With GFN1-xTB (tight binding), we obtain for ordered WS1.75Se0.25 (space group Pm, No. 6) a mean atomic volume of 17.3 Å³/atom.

With PET-OMat-S (machine-learned potential), we obtain for Y3TaO7 (space group Cmcm, No. 63) ((001) plane strained biaxially by +2%) a mean atomic volume of 13.8 Å³/atom. Experiment gives unstrained Y3TaO7 (C2221) a volume of 13.17 Å³/atom (diffraction).

Calculations on MnZnPI (space group Cm, No. 8) ((010) plane strained biaxially by +2.25%) with PET-OMat-S (machine-learned potential) yield a mean atomic volume of 27.8 Å³/atom.

With DFT (PBEsol), we obtain for Mg3Al2N4 (space group C2/c, No. 15) (+1.2% strain applied along the [100] axis) a mean atomic volume of 10.9 Å³/atom.

With DFT (PBEsol), we obtain for B1 TaC (+3% strain applied along the [001] axis) a mean atomic volume of 11.2 Å³/atom. In the lab, unstrained TaC (Fm-3m) shows a volume of 11.04 Å³/atom (diffraction).

With RPBE, we obtain for Pt2Ni2Ga3Al3 (space group Pm, No. 6) ((001) plane strained biaxially by +3%) a mean atomic volume of 16.4 Å³/atom.

Calculations on YPt2InP (space group P4/nmm, No. 129) (P = 10 GPa) with PET-OMAD-S (machine-learned potential) yield a mean atomic volume of 17.9 Å³/atom.

With PET-MAD-S 1.6 (machine-learned potential), we obtain for In2GaP2Sb (space group P3m1, No. 156) a mean atomic volume of 26.6 Å³/atom.